Simulation summary

crystal, space group, case, experimental value, method, result
cubic Ni3Si, Pm-3m, -, Young's modulus = 139.3 GPa, vdW-DF-cx, isotropic shear modulus 113 GPa; isotropic Young's modulus 290 GPa; isotropic Poisson's ratio 0.289; elastic constant C11 335 GPa; elastic constant C12 177 GPa; elastic constant C13 177 GPa
rock-salt RbBr, Fm-3m, -, "zone-centre TO phonon = 2.64 THz (NaCl type, infrared absorption)", HSE06+D3, TO phonon at Γ 96.4 cm⁻¹
rhombohedral B6P, R-3m, on the r2SCAN structure, band gap = 3.35 eV, DD-r2SCANH, calculated band gap 3.4 eV
monoclinic FeTe2O5Br, P21/c, -, -, r2SCAN+D4, longitudinal speed of sound 3.48 km/s; transverse speed of sound 1.89 km/s; Debye temperature 235 K
zinc-blende BP, F-43m, -, "static permittivity = 11 (cubic, 298 K)", PBE0, static dielectric constant 8
MnSiO3 clinopyroxene, -, -, -, PBE0, spin moment of Mn 4.24 μB
tetragonal Ta5Ge3, I4/mcm, -, -, PBE, formation energy -0.4 eV per atom
marcasite-type FeSe2, Pnnm, -, "bulk modulus = 114.1 GPa (marcasite type (ferroselite), single crystal, 298 K, third-order Birch-Murnaghan fit, pressure derivative fixed at 4.6, X-ray diffraction under pressure)", "PET-OMat, Reuss's bound at 300 K, on a structure that the potential relaxed and DFT didn't", bulk modulus 115 GPa
Heusler GaHfPd2, -, -, -, PBEsol, lattice constant a 6.342 Å
orthorhombic Ni3La4O10, Cmce, -, -, r2SCAN+rVV10, magnetic moment 0.2 μB per atom
Pb5Ge3O11, P3, -, "a = 10.19, c = 10.624 Å (diffraction)", HSEsol, lattice constant a 10.212 Å; lattice constant c 10.640 Å
β-MoAg2O4, -, -, "volume = 14.45 Å³/atom (298 K, diffraction)", optB86b-vdW, volume 14 Å³ per atom